Simulation summary

Compound; Space group; System; Theory; Result; experiment
ordered Si0.5Ge0.5; P3m1; ε_[11-20] = +1.2%, uniaxial; GFN1-xTB (tight binding); volume per atom 23 Å^3/atom; -
LiAg3Cl4; C2/m; -1.5% isotropic strain within the (001) plane; PET-MAD-S 1.6 (machine-learned potential); "energy difference ΔE with respect to the unstrained lattice 1.387 meV per atom; mean in-plane stress σ∥ (positive = tensile) -0.724 GPa"; -
WPbS2Se2; P3m1; -; rev-vdW-DF2; "ρ 7.552 g/cm³; mean nearest-neighbor separation 2.613 angstrom; a-axis lattice constant 3.557 angstrom; c 12.30 angstrom; average Pb-site bond length (6 nearest neighbors) 2.744 angstrom"; -
NiCu; Pm-3m; -; PBE; E_f 0.1 eV atom⁻¹; -
V4CN3; Pm-3m; -1.2% uniaxial strain along [001]; PBEsol; volume per atom 8 Å^3/atom; -
ordered Sn0.375Ge0.375Si0.25; P3m1; at a pressure of 3 GPa; LDA; calculated bandgap 0.0 eV; -
SiC4; R3m; +1% biaxial strain in the (0001) plane; MACE-MPA-0 (machine-learned potential); "energy difference ΔE with respect to the unstrained lattice 3.277 meV per atom; mean in-plane stress σ∥ (positive = tensile) 6.847 GPa"; -
sodium bismuth sulfide; R-3m; ε_[11-20] = +2%, uniaxial; HSE03; calculated bandgap 1.8 eV; NaBiS2 (alloy, Fm-3m): band gap 1.4 eV (nanostructure, optical absorption)